Simulation summary

hcp cadmium
functional: AM05
c33: 50.1 GPa
c44: 19.0 GPa
c66: 41.2 GPa
measured: C33 = 51.3 GPa (hexagonal, single crystal, 293 K, isothermal), C44 = 20.4 GPa (single crystal, 298 K), C66 = 37.74 GPa (single crystal, 300 K)

CdMoTeO6 (cadmium telluromolybdate) (space group P-42_1m, tetragonal)
functional: vdW-DF3-opt2
formation energy from the elements: -1.6 eV/atom

B2 ruthenium aluminide (space group Pm-3m, cubic)
functional: revPBE
cell volume per atom: 14 Å³/atom
measured: volume = 13.39 Å³/atom (diffraction)

Ag2GeS3 (space group Cmc2_1, orthorhombic)
functional: r²SCAN
lattice parameter along the a axis: 11.812 Å
cell parameter along the b axis: 7.049 Å
cell length c: 6.455 Å
measured: a = 11.79, b = 7.075, c = 6.342 Å (powder XRD refinement, on the paper's own axes)